HSE06+D3 run on CaGeBr4 (space group R-3m) finished: formation energy = -1.40 eV per atom
HSE06+D3 run on Ag2CdGeS4 (space group Pmn21) finished: theoretical least direct gap = 1.87 eV, theoretical band gap with spin-orbit coupling = 1.86 eV, density = 4.95 g/cm³, energy above competing phases = -12 meV/atom [experiment: density = 4.8334 g/cm³ (orthorhombic, Pmn2_1, X-ray density); Ag2CdGeS4 (orthorhombic, Pna2_1, Pna21): band gap = 2.32 eV]
DFT-r2SCAN run on LuBiO2 (space group R-3m), B_{i} defect finished: binding energy of one added B atom = -1.89 eV, volume that one added B atom takes up = 30.5 Å³, change of the cell's net moment with one B atom added = 0.00 μB
DFT-r2SCAN run on TiO2 (space group P3221) finished: formation energy = -3.19 eV per atom [experiment: TiO2 (rutile, P42/mnm): formation enthalpy = -932 kJ/mol (298 K)]
DFT-HSE06 run on BaSr3O4 (space group Pm-3m) finished: theoretical band gap = 3.93 eV
HSEsol run on AgMgGaTe3 (space group P-4) finished: volume = 30.8 Å³ per atom
DFT-r2SCAN run on Ti4VGa3 (space group I4/mmm) finished: density = 6.12 g/cm³, energy above competing phases = 59 meV/atom, cohesive energy = 4.42 eV/atom, states at Fermi level = 0.28 per eV per atom
DFT-r2SCAN run on Y3CoAl3 (space group Imm2) finished: mean surface energy of the equilibrium shape = 1.147 J/m², share of the equilibrium shape on its main form of face = 28 %, flatness of the equilibrium shape = 1.19, elongation of the equilibrium shape = 1.13, sphericity of the equilibrium shape = 0.92, formation energy of a 5 nm particle = -0.170 eV per atom
DFT-r2SCAN run on strontium zinc oxide (space group Pnma) finished: electrons' distance to the next band at their edge = 1.69 eV, holes' least distance to the next band, among the states near their edge = 0.00 eV, hole mass in the lightest direction = 0.85 mₑ, hole mass in the heaviest direction = 38.24 mₑ, distance from the holes' edge to the other spin's = 0.00 eV, holes' distance to the next band at their edge = 0.00 eV
optB86b-vdW run on Sr3Ir (space group Cmcm) finished: formation energy = -0.19 eV per atom
DFT-r2SCAN run on Ta5Ge3 (space group I4/mcm), (001) surface finished: surface energy = 2.04 J/m²
DFT-r2SCAN run on Fe2NiB (space group Pnma), (021) surface finished: surface energy = 2.55 J/m²
r²SCAN+D4 run on holmium tritelluride (space group Cmcm) finished: density = 7.62 g/cm³, energy above competing phases = -8 meV/atom, states at Fermi level = 0.20 per eV per atom
DFT-r2SCAN run on BaCuSeF (space group P4/nmm), (102) surface finished: surface energy = 0.43 J/m²
DFT-r2SCAN run on HgGeS (space group P21/m) finished: formation energy = -0.12 eV per atom
DFT-r2SCAN run on Ti3CSb (space group Cmcm) finished: density = 6.03 g/cm³, energy above competing phases = -25 meV/atom, cohesive energy = 5.62 eV/atom, states at Fermi level = 0.56 per eV per atom
r²SCAN+rVV10 run on Cs2RbSbCl6 (space group Fm-3m) finished: formation energy = -1.84 eV per atom
DFT-HSE06 run on CaNb3O6 (space group Immm) finished: theoretical band gap = 0.50 eV
DFT-r2SCAN run on TiW3 (space group Immm), (001) surface finished: surface energy = 3.18 J/m²
r²SCAN+U run on BeCr2O4 (space group Pnma), (201) surface finished: surface energy = 2.03 J/m²
DFT-r2SCAN run on Sr5Ag2 (space group C2/c) finished: density = 3.74 g/cm³, energy above competing phases = 0 meV/atom, cohesive energy = 2.27 eV/atom, states at Fermi level = 0.85 per eV per atom
r²SCAN+rVV10 run on matlockite-type calcium fluorobromide finished: shear modulus = 23 GPa, Young's modulus = 55 GPa
r²SCAN+rVV10 run on SrCo2F6 (space group P-31m), (10-11) surface (remark: about 0.9 eV more on a face of like energy) finished: semilocal electron affinity = 3.45 eV, semilocal ionisation energy = 5.28 eV
the study of adsorption in BEEF-vdW (on RPBE's structures) run on Sr4Au3Zn (space group Pmm2), (001) surface finished: spread of the adsorption energy of COOH over BEEF-vdW's ensemble = 0.29 eV, spread of the adsorption energy of COOH less that of HCOO over BEEF-vdW's ensemble = 0.10 eV, spread of the adsorption energy of HCOO over BEEF-vdW's ensemble = 0.34 eV
r²SCAN+rVV10 run on Cd8Zn3PdTe12 (space group P1) finished: theoretical band gap = 0.10 eV
DFT-r2SCAN run on MgHfCu4 (space group F-43m), (110) surface finished: surface energy = 1.76 J/m²
DFT-HSE06 run on Ag3CuS2 (space group I41/a) finished: volume = 19.9 Å³ per atom [experiment: Ag3CuS2 (I41/amd): volume = 18.41 Å³/atom (diffraction)]
HSE06 with spin-orbit coupling where it matters, over all directions run on gallium iodate (space group P63) finished: mean electron effective mass = 1.32 electron masses
DFT-r2SCAN run on CoGeAs (space group P21/c) finished: volume = 15.1 Å³ per atom
the study of a defect in HSE06 (with r²SCAN's lattice and size correction) run on magnesium nitride (space group Ia-3), Cr_{Mg} defect finished: defect's donor level by HSE06, below the conduction-band bottom = 0.71 eV, defect's deepest level by HSE06, from the nearer band edge = 1.35 eV
py-sc-fermi, on r²SCAN's energies with HSE06's band edges run on ordered inverse spinel zinc orthotitanate finished: log10 of the free electrons per cm³ at 300 K = 8.5, Fermi level at 300 K, below the conduction-band bottom = 0.68 eV, log10 of the dissolved donor atoms per cm³ = 20.4
HSEsol run on Pb7ZnSn8Te16 (space group Cm) finished: theoretical band gap = 0.25 eV